DFT results

Experiment gives WS2 (P63/mmc) a volume of 17.68 Å³/atom (diffraction). tungstenite (WS2) [P63/mmc] (no spin) was studied in r²SCAN, where its atomic volume equals 19.1 Å^3/atom.
Within r2SCAN+rVV10, LiGe2Te3 [Pnma] is found to have an atomic volume of 26.7 Å^3/atom.